DFT results

According to DFT-r2SCAN, tetragonal Zr5In4 intermetallic (I4/mmm, no. 139) has an incompressibility of 98 GPa.
At the HSE06, as a correction to r²SCAN+rVV10 level, trigonal Ge2As2S6ClF(0001) (P3, no. 143) shows an ionisation energy (IE) of the most stable crystal face calculated with HSE06 of 6.78 eV and an electron affinity χ calculated with HSE06 of 3.43 eV.
Measurements on VB2 (P6/mmm) find a volume of 7.93 Å³/atom (295 K, diffraction). According to revTPSS, AlB2-type VB2 (P6/mmm, no. 191) has a V/N of 8 A^3/atom.
According to r²SCAN+rVV10, trigonal GaAlS3 (gallium aluminum sulfide) (P31c, no. 159) has an interlayer sliding barrier of 0.26 meV Å⁻².
At the DFT-r2SCAN level, Mg3Pt5B (Pmc21) shows an incompressibility of 161 GPa.
At the HSEsol level, monoclinic Mg6Cd6PbSn11P24 (C2, no. 5) shows a magnetic moment of 0.0 μB per atom.
At the DFT-r2SCAN level, the (110) surface of ScHfRu2 (Fm-3m) shows a work function Φ of 4.2 eV.
As measured, CdTe (zinc blende, F-43m) has a band gap of 1.5 eV. At the r²SCAN+rVV10 level, orthorhombic CdTe (cadmium telluride) (Ima2, no. 46) shows a calculated energy gap of 1.2 eV.
According to DFT-r2SCAN, Bi2BeTa2O9 (Cc) has an E_form of -2.4 eV atom⁻¹.
At the DFT-r2SCAN level, WAl12 (P3) shows an E_form of 0.0 eV atom⁻¹.
According to HSE06+D3, Hg2SO3F4 (P21/c) has an E_form of -1.4 eV atom⁻¹.
In the lab, YTaO4 (P2/c) shows a volume of 12.25 Å³/atom (diffraction). According to DFT-HSE06, M'-type YTaO4 has a V/N of 12 A^3/atom.
At the DFT-r2SCAN level, Na8TiAs4 (Fd-3m) shows an incompressibility of 28 GPa.
According to r²SCAN+rVV10, trigonal As2Te3 (P-3c1, no. 165) has an interlayer sliding barrier of 2.15 meV Å⁻².
According to DFT-r2SCAN, tetragonal NbRh4Ga3 intermetallic (P4/mmm, no. 123) has an E_form of -0.7 eV atom⁻¹.
At the DFT-r2SCAN level, tetragonal Ta4Ni2Rh7Pt7 intermetallic (P4/mmm, no. 123) shows an E_form of -0.6 eV atom⁻¹.